Simulation summary

wurtzite GaSb (space group #186)
functional: HSE06
calculated band gap: 0.77 eV
measured: GaSb (P63mc): band gap 0.84 eV (nanostructure, monochromated valence EELS onset)